Task: estimate the r2SCAN+rVV10 result for Al₂NP (R3m, rhombohedral) (+2% equibiaxial strain in (0001)).
Answer: energy relative to the unstrained cell 9.116 meV/atom and mean in-plane stress, positive in tension 4.834 GPa

Q: What does r2SCAN give for RbTlNiO₂ (Cccm, orthorhombic)?
A: The largest spin moment on one atom is 1.650 μB.

Task: estimate the PBE result for Ba2ZrSnO6 (P4/mmm).
Answer: energy of formation -2.7 eV/atom

Task: estimate the PBE result for BiSbSe₃ (Cc, monoclinic) (-2% equibiaxial strain in (100)).
Answer: hole mass (harmonic mean over directions) 0.616 m_e, energy relative to the unstrained cell 3.196 meV/atom and mean in-plane stress, positive in tension -0.856 GPa

Task: estimate the PBE result for Sr₂TiMoTe₆ (P3̄m1, trigonal).
Answer: density of states within about 0.2 eV of the Fermi level 0.735 states/eV per atom

Task: estimate the MACE-MPA-0 (machine-learned potential) result for Mg₂CdPb (Pmm2, orthorhombic).
Answer: energy of formation -0.1 eV/atom

In the lab, MnTe (F-43m) shows a highest zone-centre phonon of 190 cm⁻¹ (film, 17 K, Raman scattering).
Q: What does CHGNet 0.3.0 (machine-learned potential) give for MnTe (Fm3̄m, cubic) (remark: not the ground state; without LO-TO splitting)?
A: The top optical phonon is 66 cm-1.

Task: estimate the PBE+D3(BJ) result for SbNbS₄ (P6̄m2, hexagonal) (-1% equibiaxial strain in (0001)) (remark: without LO-TO splitting).
Answer: top optical phonon 380 cm-1

Q: What does LDA give for scheelite-type NaO₄I (I4₁/a, tetragonal) (+1.5% equibiaxial strain in (001)) (remark: doubtful)?
A: The hole mass (harmonic mean over directions) is 4.662 m_e.

Q: What does PBE give for MoRu3 (Imm2) (-0.75% uniaxial strain along [001])?
A: The density of states within about 0.2 eV of the Fermi level is 0.849 states/eV per atom and the mean Fermi velocity is 4.926 10⁵ m/s.

Q: What does PBEsol give for InGa₅N₆ (Cm, monoclinic)?
A: The lattice constant a is 11.96 Å, the lattice constant b is 3.233 Å, the lattice constant c is 7.719 Å, the density is 6.316 g/cm³, the mean distance to the nearest neighbour is 1.958 Å and the β of the conventional cell is 105.3 °.

Q: What does PBE give for ordered Ta₀.₃₇₅Nb₀.₆₂₅N (Imm2, orthorhombic)?
A: The density of states within about 0.4 eV of the Fermi level is 0.193 states/eV per atom.

Task: estimate the PBE+U result for BaDyFe₄O₇ (P2₁, monoclinic).
Answer: lattice constant a 6.355 Å, lattice constant b 9.240 Å, lattice constant c 6.378 Å and β of the conventional cell 91.30 °

Task: estimate the r2SCAN result for RuFeAl₂ (P4/mmm, tetragonal) (pressure: 2 GPa) (remark: doubtful).
Answer: net moment 0.5 μB/atom

Q: What does MACE-MPA-0 (machine-learned potential) give for NiRu₂ (I4/mmm, tetragonal)?
A: The elastic constant C44 is 147.4 GPa, the Poisson's ratio (Hill average) is 0.278, the longitudinal speed of sound in a polycrystal is 6.220 km/s, the transverse speed of sound in a polycrystal is 3.450 km/s and the elastic Debye temperature is 485.0 K.

Q: What does PET-OMat-S (machine-learned potential) give for Mg7V (I4/mmm) (remark: doubtful)?
A: The volume is 22 Å³/atom.